DFT results

1. ordered Ba0.5Ca0.5HfO3 [P4/mmm, tetragonal]: HSE06 calculated minimum direct band gap 5.274 eV
2. C20H8F2Mn2O8S2 [P-1]: r²SCAN calculated minimum direct band gap 2.334 eV
3. In3AlGa2P3Sb3 [P31m, trigonal]: LAK calculated minimum direct band gap 0.678 eV
4. Rb3AlF6 [I4/mmm, tetragonal]: PBEsol calculated minimum direct band gap 5.582 eV
5. Zn4GaAlO7 [P63/mmc]: HSE03 calculated minimum direct band gap 2.660 eV
6. BaCa3Se4 [Cmmm]: DD-RSH-CAM calculated minimum direct band gap 3.363 eV
7. Zn2In2S5 [R3m], -1.5% biaxial strain in the (11-20) plane: HSE06+D3 calculated minimum direct band gap 1.161 eV, ΔE vs. the undeformed cell 2.657 meV per atom, half-trace of the in-plane stress tensor (compression negative) -1.566 GPa; vs measured: unstrained Zn2In2S5 (IIIa, R3m): band gap = 2.7 eV (300 K, direct, E perpendicular to c, absorption)
8. orthorhombic AgCNS, (001) plane strained biaxially by +3%, remaining dimensions unchanged: HSE06 calculated minimum direct band gap 3.476 eV
9. Pb6CdSe7 [I4/mmm]: HSE06 calculated minimum direct band gap 0.974 eV
10. Sr6TeS4Se [C2/m], at 1.5 GPa: HSE06 calculated minimum direct band gap 3.279 eV, hole effective mass (harmonic mean over directions) 0.501 mₑ
11. chalcopyrite ZnSnP2 [I-42d, tetragonal], (110) plane strained biaxially by +2%: HSE06 calculated minimum direct band gap 1.399 eV, ΔE vs. the undeformed cell 8.521 meV per atom, half-trace of the in-plane stress tensor (compression negative) 2.991 GPa; vs measured: ZnSnP2 (chalcopyrite, I-42d): band gap = 1.45 eV (300 K, direct, undoped)
12. orthorhombic BaSi2 [Pnma, orthorhombic], (010) plane strained biaxially by +1.5%, remaining dimensions unchanged: HSE06 calculated minimum direct band gap 1.560 eV; vs measured: BaSi2 (Pnma): smallest direct gap = 1.39 eV (film, 500 nm, 295 K, direct absorption edge from photocurrent spectrum)
13. Al3PO7 [R3m, rhombohedral]: PBEsol calculated minimum direct band gap 5.414 eV
14. LaTaO4 [Cmc21, orthorhombic], shear strain of +2.25% between the [001] and [100] directions: HSE06 calculated minimum direct band gap 5.090 eV, ΔE vs. the undeformed cell 2.271 meV per atom, shear stress 2.361 GPa
15. ordered SrSe0.8Te0.2 [I4/m, tetragonal]: HSE06 calculated minimum direct band gap 3.272 eV
16. ordered Al0.8Ga0.2P [I-4, tetragonal]: PBEsol+D3 calculated minimum direct band gap 1.924 eV
17. ordered InHf0.5Zr0.5F5 [Cm, monoclinic], keeping the In2ZrTiF10 lattice: HSE06 calculated minimum direct band gap 4.213 eV
18. SnPtSe4 [C2/m]: CAM-B3LYP calculated minimum direct band gap 4.007 eV, median photon energy hν for optical transitions 6.783 eV
19. BaYLiTe3 [Cmcm]: HSE06 calculated minimum direct band gap 1.718 eV
20. ordered Cd0.2Zn0.8O [I4/mmm, tetragonal], (001) plane strained biaxially by +2%: LDA calculated minimum direct band gap 1.415 eV
21. Ca2BiSbO6 [C2/m, monoclinic]: HSE06@PBE calculated minimum direct band gap 3.913 eV
22. KB2BiO6 [R-3, rhombohedral]: TASK calculated minimum direct band gap 3.358 eV
23. LiAgC2 [P-6m2, hexagonal], (0001) plane strained biaxially by +1.5%: r²SCAN calculated minimum direct band gap 2.497 eV
24. ordered Mg0.125Cd0.875O [Cm, monoclinic]: PBE0@PBE calculated minimum direct band gap 1.980 eV
25. AlSeCl [Pmmn, orthorhombic], at p = 1 GPa: HSE06+D3 calculated minimum direct band gap 2.276 eV
26. CsTaBr6 [C2/m, monoclinic], keeping the CsTaCl6 lattice: HSE06 calculated minimum direct band gap 2.899 eV
27. Bi2S3 [P21/m]: PBEsol0 calculated minimum direct band gap 2.446 eV, median photon energy hν for optical transitions 4.676 eV; vs measured: Bi2S3 (Pnma): smallest direct gap = 1.7 eV (electrodeposited film)
28. GeSi2 [P3m1, trigonal]: HSEsol calculated minimum direct band gap 1.703 eV
29. Ga3AlN3P [R3m, rhombohedral], (0001) plane strained biaxially by -1%: HSE06 calculated minimum direct band gap 0.878 eV, ΔE vs. the undeformed cell 3.142 meV per atom, half-trace of the in-plane stress tensor (compression negative) -3.760 GPa
30. CBr4 [Fdd2]: DD-PBE0 calculated minimum direct band gap 5.221 eV
31. C12H16NiO2S8 [P-1], at 4 GPa: evGW0@r²SCAN calculated minimum direct band gap 1.565 eV
32. BClBrI [P21/m, monoclinic], (010) plane strained biaxially by +0.5%: PBE0 calculated minimum direct band gap 5.428 eV